According to DFT-r2SCAN, InHgPdPt (space group Pmmm) (at 12 GPa) has a volume of 16.5 Å^3/atom.
According to MACE-MPA-0 (machine-learned potential), Zn₄CuO₅ (space group Immm) has a lowest ω_opt(Γ) (< 0 if imaginary) of -139.4 cm-1.
According to rigid-ion Morse (force field), ScZn₂LiO₄ (space group I4̄2m) has a volume of 12.2 Å^3/atom.
According to PET-OMat-S (machine-learned potential), Zr3Fe2Cu (space group Cmmm) has a bulk modulus of 127 GPa.
According to DFT-PBEsol, GaInAg₂Pt₄ (space group P4/mmm) (+2% biaxial strain in the (001) plane, other dimensions held) has an electronic DOS in a window of about ±0.4 eV centered on the Fermi energy of 0.293 states/eV per atom, a ΔE vs. the undeformed cell of 13.95 meV/atom and an average in-plane normal stress (+ tensile, − compressive) of 6.805 GPa.
According to DFT-PBEsol, X2-Y₂SiO₅ (+1% biaxial strain in the (010) plane) (remark: doubtful) has a hole effective mass m_h* harmonically averaged over directions of 1.866 m_e.
According to MACE-MPA-0 (machine-learned potential), Cd₅OTe₄ (space group I4̄m2) has a volume of 31.3 Å^3/atom.
According to MS0, Mg₇CdS₆Se₂ (space group P3m1) has a computed smallest direct gap of 3.063 eV.
At the TM level, ZrAl3-type Pd3In (space group I4/mmm) (-1.5% biaxial strain in the (110) plane) shows an electronic DOS in a window of about ±0.2 eV centered on the Fermi energy of 0.442 states/eV per atom.
According to DFT-r2SCAN, GdCaSeS (space group P4mm) (remark: not the ground state) has a speed of sound (shear waves, polycrystal) of 2.918 km/s and a Debye temperature (elastic) of 335.0 K.
At the DFT-r2SCAN level, Li₂Ge₂Se₃ (space group C2/m) shows a ΔH_f of -0.65 eV/atom.
According to r²SCAN+D3(BJ), InMgB₄ (space group P6/mmm) has a computed band gap of 0.00 eV.
At the r²SCAN+SOC level, Sc2W2BC2 (space group P1) shows an electronic DOS in a window of about ±0.4 eV centered on the Fermi energy of 0.398 states/eV per atom.
According to rev-vdW-DF2, CaAt₂ (space group P3̄m1) (+2% biaxial strain in the (0001) plane) has a hole effective mass m_h* harmonically averaged over directions of 0.485 m_e, a ΔE vs. the undeformed cell of 3.116 meV/atom and an average in-plane normal stress (+ tensile, − compressive) of 0.577 GPa.
According to BEEF-vdW, MnS₆F₂ (space group C2/m) (spins alternating (110) planes) (remark: doubtful: it includes the strain energy of another functional's geometry) has a total energy relative to the ferromagnetically initialized calculation of 12.92 meV per Mn atom.
At the DFT-PBEsol level, Co₃FeB₄ (space group Pm) (-1.5% uniaxial strain along [010]) shows a distance from iron to the furthest atom in its first coordination sphere of 2.110 Å and a strain averaged over the two transverse directions of 0.543 %.
At the DFT-HSE06 level, CoPbNaH₆ (space group F4̄3m) shows an effective mass of electrons of 0.60 m_e.
At the optB88-vdW level, ZrTiCN (space group P4/mmm) shows a lowest ω_opt(Γ) (< 0 if imaginary) of 236.2 cm-1.
According to DFT-PBEsol, In₄AuCo₇ (space group P6̄m2) has a reflectance (589 nm) of 56.78 %, a RI at 589 nm of 2.379, an imaginary part of the refractive index at 589 nm of 3.256, a RI at 193 nm of 1.425 and an imaginary part of the refractive index at 193 nm of 2.278.
At the TPSS level, Cd₂SrAs₂ (space group P3̄m1) (+0.8% uniaxial strain along [0001]) shows a ΔE vs. the undeformed cell of 0.319 meV/atom and an applied uniaxial stress (σ > 0 for tension) of 0.535 GPa.
According to MACE-MPA-0 (machine-learned potential), Ni₂W (space group Cmcm) (+2% biaxial strain in the (001) plane, other dimensions held) has a ΔE vs. the undeformed cell of 17.14 meV/atom and an average in-plane normal stress (+ tensile, − compressive) of 10.51 GPa.
At the RPA@r²SCAN level, TlAuCl₄ (space group C2/m) shows a ΔH_f of -0.63 eV/atom.
According to DFT-PBEsol, NaLiB2C2 (space group P-6m2) (+3% uniaxial strain along [0001], other dimensions held) has a ΔE vs. the undeformed cell of 4.473 meV/atom and an applied uniaxial stress (σ > 0 for tension) of 5.761 GPa.
At the DFT-r2SCAN level, Pd₄Sr₂As₃ (space group I4̄m2) (+0.5% biaxial strain in the (001) plane) shows an electronic DOS in a window of about ±0.2 eV centered on the Fermi energy of 0.383 states/eV per atom, a ΔE vs. the undeformed cell of 0.301 meV/atom and an average in-plane normal stress (+ tensile, − compressive) of 0.676 GPa.
At the DFT-r2SCAN level, PtCo₂ (space group Cmcm) (spins up-down-up-down) shows a net magnetic moment μ of 0.00 μ_B/atom.
At the DFT-HSE06 level, In₄PAsSb₂ (space group Aem2) (at 0.5 GPa) shows a computed band gap of 0.39 eV.
At the DFT (LDA) level, Ni2In-type NiMnSi shows a net magnetic moment μ of 0.63 μ_B/atom. When NiMnSi (Pnma) is measured, the net moment is 0.873 μB/atom.
At the DFT (LDA) level, Ni₃PtFe₂Cr₂ (space group I4mm) (remark: doubtful: it includes the strain energy of another functional's geometry) shows a ΔH_f of -0.03 eV/atom.
According to PBEsol+DMFT, Zn₄NbMn (space group F4̄3m) has a largest screened d-shell local moment in the paramagnetic phase of 1.996 μB, a largest instantaneous d-shell magnetic moment of 2.821 μB and a m*/m_band of 2.890.
At the DFT-HSE06 level, GaY (space group Cmcm) (-2% uniaxial strain along [100]) shows a computed band gap of 0.00 eV.
At the vdW-DF-C09 level, SnNiCu₂ (space group P4/nmm) (remark: doubtful: it relaxed to a cell whose proportions differ from the given one's by over 8%) shows an electronic DOS in a window of about ±0.2 eV centered on the Fermi energy of 0.421 states/eV per atom.
According to Stillinger-Weber (force field), ordered Cd₀.₈Zn₀.₂Se (space group I4̄) (-3.6% biaxial strain in the (001) plane) has a volume of 25.5 Å^3/atom.